| Compound | Symmetry | experimental value | Theory | V/N [A^3/atom] |
|---|---|---|---|---|
| wurtzite ZnSe | P63mc | volume 22.39 Å³/atom (diffraction) | DFT-PBE | 23.6 |